Task: estimate the HSE06@PBE result for MoSeTe (space group P63mc).
Answer: calculated VBM–CBM gap 1.04 eV

Task: estimate the PBE+D3(BJ) result for Li4Ag2ZnSn (space group R3m, #160).
Answer: calculated VBM–CBM gap 0.00 eV

Task: estimate the DFT (PBEsol) result for 2H-Ge (-2.4% isotropic strain within the (10-10) plane).
Answer: calculated VBM–CBM gap 0.00 eV

Task: estimate the r²SCAN+rVV10 result for 1T-IrTe2 (+1% isotropic strain within the (0001) plane).
Answer: calculated VBM–CBM gap 0.00 eV
In the lab, unstrained IrTe2 (C2/m) shows a band gap of 0 eV (a metal, no gap).

Q: What does DFT (r2SCAN) give for an ultrathin sheet of GaS (at the lattice parameters of GaSe)?
A: The calculated VBM–CBM gap is 1.88 eV.

Task: estimate the PBE0@PBE result for GeSi3O8 (space group C2/m) (+1.5% biaxial strain in the (100) plane).
Answer: calculated VBM–CBM gap 5.99 eV

Task: estimate the HSE06@PBE result for ordered Mg0.5Zn0.5Al2O4 (space group F-43m, #216).
Answer: calculated VBM–CBM gap 6.38 eV

Task: estimate the HSE06@PBE result for an ultrathin sheet of In3AlGa2Se6 (+1.2% equibiaxial in-plane strain).
Answer: calculated VBM–CBM gap 2.33 eV

Task: estimate the PBEsol0 result for CrBr2 (space group C2/m) (remark: not the ground state).
Answer: calculated VBM–CBM gap 3.31 eV

Task: estimate the hybrid DFT (HSE06) result for RuNiSi2 (space group P21) (+2% uniaxial strain along [010], other dimensions held) (remark: doubtful: the gap is so narrow that the bands may be crossed or inverted).
Answer: calculated VBM–CBM gap 0.13 eV

Q: What does RPBE give for ScGa2AlO6 (space group Cm)?
A: The calculated VBM–CBM gap is 3.18 eV.

Task: estimate the HSE06@PBE result for ordered Ge0.5Si0.5O2 (space group R-3m, #166).
Answer: calculated VBM–CBM gap 5.62 eV

Q: What does hybrid DFT (HSE06) give for an ultrathin sheet of GeCrTe3 (remark: doubtful: the step to a band edge, which was taken from another method's bands, may not hold here)?
A: The calculated VBM–CBM gap is 0.88 eV.

Task: estimate the PBE0@PBE result for Ge4SSe2Te (space group Pm) (+2% biaxial strain in the (001) plane).
Answer: calculated VBM–CBM gap 1.86 eV

Task: estimate the DFT (r2SCAN) result for ZrOs (space group Pm-3m).
Answer: calculated VBM–CBM gap 0.00 eV
Experiment gives it a band gap of 0 eV (a metal, no gap).

Q: What does HSE06@PBE give for MgBe2As2 (space group P-3m1, #164)?
A: The calculated VBM–CBM gap is 0.92 eV.

Q: What does PBE+D3 give for Sb2AsPO10 (space group C2, #5) (-0.75% [001] uniaxial strain)?
A: The calculated VBM–CBM gap is 2.07 eV.

Task: estimate the hybrid DFT (HSE06) result for CaMgSi (space group Pnma, #62) (-2.25% isotropic strain within the (001) plane) (remark: doubtful: the step to a band edge, which was taken from another method's bands, may not hold here).
Answer: calculated VBM–CBM gap 0.19 eV
Experimentally, unstrained CaMgSi (Pnma) has a band gap of 0.26 eV (photoemission).

Q: What does DFT (r2SCAN) give for ordered In0.4Al0.6Sb0.4As0.6 (space group R3m, #160) (remark: doubtful: the gap is so narrow that the bands may be crossed or inverted)?
A: The calculated VBM–CBM gap is 0.09 eV.

Task: estimate the HSE06@PBE result for InAuS3 (space group Cc, #9) (-0.75% isotropic strain within the (001) plane).
Answer: calculated VBM–CBM gap 2.01 eV

Q: What does DFT (r2SCAN) give for LuSeF (space group R-3m, #166)?
A: The calculated VBM–CBM gap is 2.02 eV.

Task: estimate the DFT (r2SCAN) result for Sn3Ge3Se3TeS2 (space group Amm2, #38) (under 0.5 GPa) (remark: doubtful: the gap is so narrow that the bands may be crossed or inverted).
Answer: calculated VBM–CBM gap 0.12 eV

Q: What does GW (G0W0 from PBE) give for TiSnS4 (space group P-3m1, #164) (-0.8% isotropic strain within the (0001) plane)?
A: The calculated VBM–CBM gap is 1.13 eV.

Q: What does DFT (PBE) give for Pb4Sn3Te7 (space group C2/m, #12) (+3% [100] uniaxial strain)?
A: The calculated VBM–CBM gap is 0.26 eV.